DFT results

Compound & Symmetry & Case & expt. & Method & Remark & Result \\
\hline
Mn2FeCoC4 & I-4 & - & - & r²SCAN & - & electronic DOS in a window of about ±0.2 eV centered on the Fermi energy 0.670 states/eV per atom; spin polarization near the Fermi level 1.81 %; maximum local spin moment 1.766 μB \\
K2HfCu2S4 & C2/m & - & - & SG4 & doubtful: it includes the strain energy of another functional's geometry & formation enthalpy -1.08 eV/atom \\
orthorhombic As$_4$N$_6$O & #58 & fixed P$_4$N$_6$O cell & - & r²SCAN+D4 & - & reciprocal of the direction-averaged inverse hole effective mass 1.746 mₑ \\
hexagonal Zr$_3$NiLiCuAl$_3$ & #190 & at 6 gigapascals & - & optB88-vdW & - & electronic DOS in a window of about ±0.4 eV centered on the Fermi energy 0.624 states/eV per atom \\
orthorhombic Mo$_3$PtB$_4$ & #47 & uniaxial [100] strain of +1.5%, laterally clamped & - & r²SCAN & - & reflectivity R(λ = 589 nm) 59.59 %; optical constant n at 589 nm 3.188; extinction coefficient k at 589 nm 3.744; optical constant n at 193 nm 2.096; extinction coefficient k at 193 nm 2.296 \\
Co2FeAl & Fm-3m & - & - & PET-OMat-S (machine-learned potential) & - & atomic volume 11.5 Å3/atom \\
monoclinic ZrTi$_2$Pt$_2$NiGe$_3$ & #8 & - & - & HSE06 & - & calculated energy band gap 1.02 eV \\
urea (CH$_4$N$_2$O) & - & - & optical gap 6.18 eV (optical data) & HSE06+D3 & - & calculated minimum direct band gap 6.695 eV; reciprocal of the direction-averaged inverse hole effective mass 4.724 mₑ \\
monoclinic Sr$_2$CdGeN & #11 & -3% equibiaxial strain in (001), other strain components zero & - & HSE06 & - & calculated energy band gap 0.00 eV \\
MnIrNiAl & Pmmm & - & - & PBEsol+SOC & - & electronic DOS in a window of about ±0.2 eV centered on the Fermi energy 0.450 states/eV per atom; maximum local spin moment 3.384 μB; maximum magnitude of the site-projected orbital moment 0.034 μB \\
trigonal CuZnGaO$_3$ & #156 & - & - & optB88-vdW & - & electronic DOS in a window of about ±0.2 eV centered on the Fermi energy 0.772 states/eV per atom \\
fct CoPt & - & -2.25% isotropic strain within the (001) plane & CoPt (P4/mmm): ordered moment 1.7 μB (for Co, on a powder) & LDA & - & electronic DOS in a window of about ±0.2 eV centered on the Fermi energy 1.119 states/eV per atom; ⟨v$_F$⟩ 3.986 10⁵ m/s; spin polarization near the Fermi level -42.01 %; maximum local spin moment 1.652 μB; mean in-plane normal stress in the tension-positive convention -11.83 GPa \\
tetragonal cadmium diarsenide & #98 & - & - & PBEsol & - & energy at which optical absorption first reaches 10 per micrometre 1.546 eV; reflectivity R(λ = 589 nm) 51.02 %; optical constant n at 589 nm 5.279; extinction coefficient k at 589 nm 1.921; optical constant n at 193 nm 1.141; extinction coefficient k at 193 nm 2.244 \\
Ge6Si5C5 & Cm & at 4 GPa & - & SevenNet-0 (machine-learned potential) & - & atomic volume 14.1 Å3/atom \\
tetragonal NdAgIn$_3$ & #107 & - & - & PBEsol & - & electronic DOS in a window of about ±0.2 eV centered on the Fermi energy 1.249 states/eV per atom; spin polarization near the Fermi level 70.47 %; maximum local spin moment 3.230 μB \\
Hf2ZrVN4 & Pmmm & at 9 GPa & - & LDA & - & electronic DOS in a window of about ±0.2 eV centered on the Fermi energy 0.497 states/eV per atom; maximum local spin moment 0.000 μB \\
rhombohedral CaAl$_2$As$_2$ & #166 & - & - & r²SCAN & - & atomic volume 23.3 Å3/atom \\
B2AsBi & R3m & -1% uniaxial strain along [11-20] & - & r²SCAN & - & energy relative to the unstrained structure 1.152 meV/atom; tension-positive uniaxial stress -2.183 GPa \\
6H-Ba$_4$Ta$_2$O$_9$ & #176 & at 12 gigapascals & - & LDA & doubtful & conduction-band effective mass 0.99 mₑ \\
cubic MoNi$_7$ & #225 & -4.5% isotropic strain within the (001) plane & - & r²SCAN & - & ρ$_{calc}$ 9.838 g/cm3; mean nearest-neighbor separation 2.391 Å; shortest bond length from Mo to its first coordination sphere 2.391 Å; longest Mo bond length in the first coordination shell 2.521 Å; ε$_⊥$ (normal to the (001) plane) 5.634 % \\
monoclinic PtPd$_3$Ge$_4$ & #6 & +1.12% [100]/[010] shear strain & - & r²SCAN & - & electronic DOS in a window of about ±0.2 eV centered on the Fermi energy 0.252 states/eV per atom; energy relative to the unstrained structure 0.466 meV/atom; shear stress τ 0.830 GPa \\
Ag4Al3GaTe8 & Cm & -4.5% uniaxial strain along [001] & - & AM05 & - & electronic DOS in a window of about ±0.4 eV centered on the Fermi energy 0.100 states/eV per atom \\
monoclinic AlAsS$_2$ & #13 & - & - & PBEsol & - & ρ$_{calc}$ 3.611 g/cm3; mean nearest-neighbor separation 2.396 Å; unit cell dimension a 7.904 Å; unit cell dimension b 3.396 Å; c-axis lattice parameter 5.875 Å; β angle of the conventional unit cell 104.5 degrees \\
IrAsTe & Pca21 & -2.25% uniaxial strain along [010] & - & HSE06 & - & calculated minimum direct band gap 1.829 eV; median optical excitation energy 4.665 eV; energy relative to the unstrained structure 10.10 meV/atom; tension-positive uniaxial stress -7.404 GPa \\
tetragonal Sc$_2$OS$_2$ & #129 & - & - & r²SCAN+D3(BJ) & - & ρ$_{calc}$ 3.322 g/cm3; mean nearest-neighbor separation 2.285 Å; unit cell dimension a 3.614 Å; c-axis lattice parameter 13.02 Å; avg. 1NN shell distance (Sc site) 2.336 Å \\
monoclinic Pt$_2$FeNi$_2$Si$_2$ & #12 & magnetic configuration: parallel & - & LDA (VWN) & - & maximum local spin moment 1.664 μB \\
rhombohedral sodium cyanide & #160 & - & NaCN (Fm-3m): formation enthalpy -89.79 kJ/mol, or -0.3102 eV/atom (298 K) & RPA@r²SCAN & - & formation enthalpy -0.28 eV/atom \\
MnFe3Co & I4mm & on the lattice of MnFe3Pt & - & vdW-DF-C09 & - & total magnetic moment per atom 2.18 μB/atom \\
tetragonal InAl$_4$N$_2$P$_3$ & #119 & fixed GaAl$_4$N$_2$P$_3$ cell & - & r²SCAN & - & mean nearest-neighbor separation 2.111 Å; average distance from the In site to its 4 nearest neighbors 2.429 Å \\
As5P3 & P1 & P1 order with 75% unlike pairs & - & RPA@r²SCAN & - & formation enthalpy 0.03 eV/atom \\
normal spinel magnesium orthostannate & #227 & - & - & MACE-MPA-0 (machine-learned potential) & - & atomic volume 11.6 Å3/atom \\
Hg2Mg5S4Se3 & R3m & - & - & HSEsol & - & calculated minimum direct band gap 1.079 eV \\